Computed values

Compound	Symmetry	Theory	Remark	Spin polarisation of the electronic states near the Fermi level [%]	Largest on-site spin moment [μB]	Energy relative to the I4/m ordering [meV/atom]	experimental value
Sr2NiWO6	P4/mcc	DFT (PBEsol)	not the ground state	-25.63	1.093	87.28	Sr2NiWO6 (I4/m): ordered moment = 1.9 μB (for Ni, give or take 0.2, at 1.5 K, by neutron diffraction, on a powder)